Calculations on the InScCdO4 (11-20) surface (R3m, rhombohedral) (8.7 Å slab) with PBE yield an avg. NN distance rNN of 2.096 Å, a film thickness t from the outermost nuclear positions of 7.471 Å and a shortest interatomic distance of 1.933 Å.
Calculations on the (11-20) surface of alpha-Mg3Bi2 (P-3m1) (9.4 Å film) with SCAN yield a VBM depth below vacuum of 4.3 eV.
Calculations on InCuGe2O6 (R3, rhombohedral) with r2SCAN yield a formation enthalpy of -1.6 eV atom⁻¹.
Calculations on ordered Sc0.75Al0.25N (Pmmm, orthorhombic) with PBE yield a bulk modulus B of 206 GPa.
Calculations on the point defect Va(C)^{0} in Si5C3 (P-43m, cubic) (supercell of 32 atoms, under carbon-rich conditions) with PET-OMat-S (machine-learned potential) yield a formation enthalpy of -0.2 eV.
With r²SCAN+rVV10, we obtain for a two-dimensional crystal of GeSb2Te4 (GST124) (R3m, rhombohedral) (1 monolayer) (remark: doubtful: it includes the strain energy of another functional's geometry) a formation enthalpy of -0.1 eV atom⁻¹.
With optB88-vdW, we obtain for Cl substituting for Se in TaSe2 (P63/mmc) (1 in 16) a density of states within about 0.4 eV of the Fermi energy of 0.566 states/eV per atom.
Calculations on Ag2Pt3 (C2/m, monoclinic) with EAM (force field) yield an average volume per atom of 15 Å3/atom.
Calculations on Ce2Ni5Cu5 (Amm2) with PBE yield an average volume per atom of 15 Å3/atom.
Calculations on TiGeO4 (Cmmm, orthorhombic) with PBE yield an average volume per atom of 10 Å3/atom.
With LDA, we obtain for the point defect Va(Zn)^{0} (site 2 of 2) in Zn2HgS3 (P63mc, hexagonal) (supercell of 36 atoms) (remark: doubtful: the moment doesn't fit the electron count, so bands are partly filled on this k-mesh) a total magnetization of the cell of 0.635 μ_B and a largest on-site spin moment of 0.117 μ_B.
Calculations on the AgAu (11-20) surface (P-6m2, hexagonal) (5.7 Å slab) with PBE yield an E_vac − EF of 4.5 eV.
With PW91, we obtain for GeSe2 (germanium diselenide) (Fdd2, orthorhombic) (remark: doubtful: it includes the strain energy of another functional's geometry) a formation enthalpy of -0.3 eV atom⁻¹. When GeSe2 (P21/c) is measured, the formation enthalpy is -102 kJ/mol (by combustion calorimetry in fluorine).
Calculations on the α-LiFeO2-type lithium indium oxide (100) surface (4.3 Å slab) with PBEsol yield a VBM depth below vacuum of 5.5 eV.
With PBE, we obtain for the point defect Va(Ga)^{0} (site 2 of 2) in Al3Ga2InN6 (Cm, monoclinic) (36-atom cell, chemical potentials of the pure elements) a formation enthalpy of 6.9 eV.
With PBE, we obtain for the point defect Si(Ge)^{0} (site 1 of 5) in ordered Si0.5Ge2.5N4 (Pm, monoclinic) (supercell of 28 atoms) a theoretical largest energy gap near the Fermi level of 2.666 eV and a theoretical E_LUMO − E_HOMO of 2.666 eV.